Relaxed structures from a DFT study of GaSb (F-43m) with Zn on 6.25% of the Ga sites (1.1×10²¹ cm⁻³); periodic array of neutral dopants, at the undoped r2SCAN+rVV10 lattice

They can include metastable forms, forms that only their symmetry keeps from distorting, and reference structures, such as a clean host or a free molecule. Many lattices were held, and may come from another functional.

A doped cell (Ga15ZnSb16), relaxed in r2SCAN on the undoped crystal's lattice:
{"group": "I-43m", "cell": {"a": 12.209}, "sites": [["Ga", "6b", 0, 0, 0.5], ["Ga", "24g", 0.0021, 0.2494, 0.2494], ["Sb", "8c", 0.1232, 0.1232, 0.1232], ["Sb", "24g", 0.1247, 0.1247, 0.6258], ["Zn", "2a", 0, 0, 0]]}
